Computed values

Crystal  Space group  Functional  Remark  Net moment [μB/atom]  lab value
ZnCdCu2F8  Cmme, #67  r2SCANh  -  0.2  -
CuF2  Pbca, #61  rVV10  not the ground state  0.3  -
VNbAs2Cl2  P2/m, #10  hybrid DFT (HSE06)  -  0.0  -
Ba2FeSi2O7  P-42_1m, #113  PBE+U  -  0.0  saturation moment per atom 0.3217 μB (tetragonal melilite, single crystal, 0.6 K, pulsed-field magnetization)